In the lab, NaN3 (CsCl2I type, R-3m) at ambient pressure shows a = 3.637, c = 15.209 Å. In the lab, NaN3 (F5_1, trigonal, R-3m) at ambient pressure shows a density of 1.846 g/cm³. When beta-sodium azide (at 6 gigapascals) is calculated with DFT-PBEsol, the a is 3.341 Å, the unit-cell edge length c is 15.24 Å, the density is 2.199 g/cm³, the average nearest-neighbor distance is 1.473 Å, the minimum distance from N to its nearest neighbors is 1.177 Å and the maximum first-shell bond length around nitrogen is 1.177 Å.
In the lab, LuAsO4 (I41/amd) shows a volume of 12.53 Å³/atom (diffraction). When lutetium orthoarsenate (LuAsO4) [I41/amd, no. 141] is calculated with DFT-PBEsol, the average volume per atom is 13 Å^3/atom.